Simulation summary

compound; symmetry; case; method; result; lab value
TiMo2; P-3m1; -; DFT (r2SCAN); energy of formation -0.12 eV per atom; -
BaNi2Ge; P6_3/mmc; -; DFT (r2SCAN); resistivity at 300 K of a square wire 8 nm wide in r2SCAN 19.8 μΩ cm; -
Ti6In2H; P-3m1; -; r2SCAN with the coupling to phonons; Sommerfeld coefficient γ in r2SCAN 21.59 mJ/(mol K²); -
Hf2TiN2Cl2; R3m; -; r2SCAN+rVV10; "density 8.11 g/cm³; energy above competing phases 101 meV/atom; cohesive energy 6.24 eV/atom; states at Fermi level 0.25 per eV per atom"; -
CaAl2Se4; Fddd; -; DFT (r2SCAN); energy of formation -1.41 eV per atom; -
RbNbCl6; R-3; -; r2SCAN+rVV10; energy of formation -1.82 eV per atom; -
KPdGe; P4/nmm; -; a learned potential, on a structure that the potential relaxed and DFT didn't; "volume by a learned potential, on a structure that it relaxed and DFT didn't 24.68 Å³ per atom; formation energy by a learned potential, on a structure that it relaxed and DFT didn't -0.330 eV per atom; energy above rivals by a learned potential, on a structure that it relaxed and DFT didn't 56 meV per atom"; -
Sn(OH)2; Fdd2; -; r2SCAN+rVV10; net moment 0.00 μB per atom; -
AsTeI; C2/m; -; r2SCAN+rVV10; "hole mass in the heaviest direction 1.81 mₑ; holes' distance to the next band at their edge 0.31 eV; electrons' least distance to the next band, among the states near their edge 0.96 eV; holes' least distance to the next band, among the states near their edge 0.26 eV; mean mass of the heavier carrier 0.98 mₑ; contrast between the electrons' and the holes' directions 5.0"; -
NH4F; P63mc; -; optB86b-vdW; calculated band gap 5.85 eV; -
NaScI3; P-6c2; -; r2SCAN+rVV10, from the Fermi surface; mean plasma frequency 1.87 eV; -
Pb3O2(TeO3); Cmc2_1; -; hybrid DFT (HSE06); calculated least direct gap 3.42 eV; -
Y6NiI10; P-1; start: r²SCAN; GW (G0W0@r2SCAN); calculated band gap 1.20 eV; -
CsCl-type LuPd; -; -; DFT (r2SCAN); "width of the hyperbolic range of photon energy 0.00 eV; chroma C* 30; lightness L* 80; redness a* 11; yellowness b* 28; least plasma energy over polarisations 7.13 eV"; -
LiLuPb; P63mc; -; DFT (r2SCAN); volume 22.5 Å³ per atom; -
sodium fluoborate; I-42m; -; DFT (r2SCAN); volume 11.5 Å³ per atom; NaBF4 (Cmcm): volume = 12.11 Å³/atom (diffraction)
NbSe2I2; C2/m; -; optB86b-vdW; volume 29.9 Å³ per atom; -
LiBiTe2; P-3m1; -; rev-vdW-DF2; density 6.68 g/cm³; -
NaInGe2O6 pyroxene; -; -; DFT (r2SCAN); static permittivity 8.4; -
Mg9Se8I2; R-3m; -; r2SCAN+rVV10; volume 22.2 Å³ per atom; -
LiCu2VS4; P-42m; temperature: 300; Boltzmann equation in PET-MAD, on a structure that the potential relaxed and DFT didn't; "share of the lattice thermal conductivity that is tunnelling between modes at 300 K by the Boltzmann equation in a learned potential 3 %; share of the heat-carrying phonons' scattering that is by four-phonon collisions at 300 K by the Boltzmann equation in a learned potential 16 %; free path beyond which half of the heat is carried at 300 K by the Boltzmann equation in a learned potential 38.8 nm"; -
Ni2MnGeO6; R3; -; r2SCAN+U; "largest atomic moment 2.56 μB; magnetisation 0.12 T; lead of parallel spins over the best other order -42 meV per magnetic atom"; -
Tl2TaMoS4; P-6m2; -; rev-vdW-DF2; calculated band gap 0.00 eV; -
LiNb3I8; P3m1; -; hybrid DFT (HSE06); calculated least direct gap 1.57 eV; -